DFT results

DFT-PBEsol gives BaSrRuO4 in I4mm a formation energy per atom of -2.16 eV per atom.

DFT-PBE predicts that Mg4ZnO5 in C2/m (remark: doubtful: it includes the strain energy of another functional's geometry) has a formation energy per atom of -2.27 eV per atom.

r2SCAN+rVV10 predicts that rosiaite-type lead metaantimonate has a formation energy per atom of -1.67 eV per atom.

r2SCAN+rVV10 gives NaLiTaNbO6 in R3 (remark: doubtful: it includes the strain energy of another functional's geometry) a formation energy per atom of -2.80 eV per atom.

PET-OMat-S (machine-learned potential) predicts that Mg3SbAs in Cmme has a formation energy per atom of -0.35 eV per atom.

DFT-PBE gives diniobium carbide in P-3m1 a formation energy per atom of -0.57 eV per atom. In experiments on Nb2C (phase not stated), the formation enthalpy is -45.4 kcal/mol, or -0.656 eV/atom (298 K).

MACE-MPA-0 (machine-learned potential) gives barium zirconate in Imma a formation energy per atom of -3.38 eV per atom. As measured, BaZrO3 (Pm-3m) has a formation enthalpy of -1780 kJ/mol (298 K, Barin's thermochemical tables).

DFT-PBEsol gives Sn2GeSi5 in R3m a formation energy per atom of 0.12 eV per atom.

DFT-PBEsol predicts that iridium diselenide in Pa-3 has a formation energy per atom of -0.29 eV per atom.

r2SCAN+SOC gives Cs2LaYZn2Te6 in C2/m (remark: doubtful: it includes the strain energy of another functional's geometry) a formation energy per atom of -1.34 eV per atom.

DFT-PBE predicts that BaSrTiPbO6 in Pmm2 has a formation energy per atom of -2.39 eV per atom.

DFT-PBEsol gives ZrSn2GeO8 in Pm a formation energy per atom of -2.17 eV per atom.

DFT (LDA) predicts that a two-dimensional (2D) nanosheet of In4TeSeS2 in Pm (layer number N = 1) (remark: doubtful: it includes the strain energy of another functional's geometry) has a formation energy per atom of -0.45 eV per atom.

DFT-PBE gives strontium gallium tantalate in I4/m (remark: doubtful: it includes the strain energy of another functional's geometry) a formation energy per atom of -2.76 eV per atom.

PW91 predicts that In3P2Sb in I-4m2 (remark: doubtful: it includes the strain energy of another functional's geometry) has a formation energy per atom of -0.15 eV per atom.

DFT (LDA) gives a two-dimensional (2D) nanosheet of Bi3SbTe6 in Cm (layer number N = 1) (remark: doubtful: it includes the strain energy of another functional's geometry) a formation energy per atom of -0.12 eV per atom.

MACE-MPA-0+D3(BJ) (machine-learned potential) gives In3Ga3AsPSb4 in Cm a formation energy per atom of -0.11 eV per atom.

MACE-MPA-0 (machine-learned potential) predicts that YLaSi2O7 in C2 has a formation energy per atom of -3.38 eV per atom.

PW91 predicts that FeCoNi2 in Pmmm (remark: doubtful: it includes the strain energy of another functional's geometry) has a formation energy per atom of -0.04 eV per atom.

MACE-MPA-0 (machine-learned potential) predicts that Heusler Co2MnSi has a formation energy per atom of -0.45 eV per atom. Measurements on it find a formation enthalpy of -169 kJ/mol (at 298 K, by direct synthesis calorimetry).

DFT-r2SCAN predicts that B31 nickel monosilicide (remark: doubtful: it includes the strain energy of another functional's geometry) has a formation energy per atom of -0.47 eV per atom. Experimentally, it has a formation enthalpy of -86.3 kJ/mol.

DFT (LDA) predicts that YTaBr4Cl4 in P2 has a formation energy per atom of -1.73 eV per atom.

rev-vdW-DF2 predicts that TaNbRu2 in P2/m (remark: doubtful: it includes the strain energy of another functional's geometry) has a formation energy per atom of -0.30 eV per atom.

WC predicts that MgHgSe2 in P3m1 has a formation energy per atom of -0.77 eV per atom.